* KGeAsCl2 in P-6m2, at 1.5 GPa: MACE-MPA-0 (machine-learned potential) volume 28.7 Å³ per atom
* ordered Ga0.75Al0.25N in Cm, monoclinic: GFN1-xTB (tight binding) volume 12.8 Å³ per atom
* LiGaO2 in P63/mmc, hexagonal: LDA volume 10.5 Å³ per atom [expt.: LiGaO2 (Pna21): volume 10.75 Å³/atom (diffraction)]
* YMnBi2 in I4/mmm, tetragonal: PBE volume 26.1 Å³ per atom
* LuBiAl2O6 in R3, rhombohedral, +2.4% (0001) biaxial strain: PBE volume 11.3 Å³ per atom
* forsterite (Mg2SiO4) in Pnma, at 3 GPa: PBEsol volume 10.1 Å³ per atom [expt.: Mg2SiO4 (Pnma) at ambient pressure: volume 10.37 Å³/atom (295 K, diffraction)]
* HfZrNbN3 in P3m1: PBE+D3(BJ)-ATM+SOC volume 11.3 Å³ per atom
* Ta2CN in P3m1, -1% biaxial strain in the (0001) plane: r2SCAN+D3(BJ)-ATM volume 13.2 Å³ per atom
* In2AsSb in P-4m2: LDA volume 30.7 Å³ per atom
* bcc Sr: r2SCAN volume 55.6 Å³ per atom [expt.: Sr (Fm-3m): volume 56.32 Å³/atom (diffraction)]
* AgPb3 in I4/mmm, tetragonal, +1.5% (100) biaxial strain: PET-OMat-S (machine-learned potential) volume 28.4 Å³ per atom
* Pb3C2Ge in P3m1, trigonal: PET-OMAD-S (machine-learned potential) volume 22.2 Å³ per atom
* PtSnWSe6 in P3m1, trigonal: rev-vdW-DF2 volume 22.9 Å³ per atom
* AgVO3 in Fd-3m, cubic: PBE volume 12.4 Å³ per atom [expt.: AgVO3 (C2/c): volume 14.08 Å³/atom (diffraction)]
* ordered Mg0.25Zn0.75S in Pm, monoclinic, [010] axis strained uniaxially by +1.2%: PET-OMat-S (machine-learned potential) volume 21.0 Å³ per atom
* TaSiC2 in P3m1, trigonal, [0001] axis strained uniaxially by +0.75%: PBE volume 12.5 Å³ per atom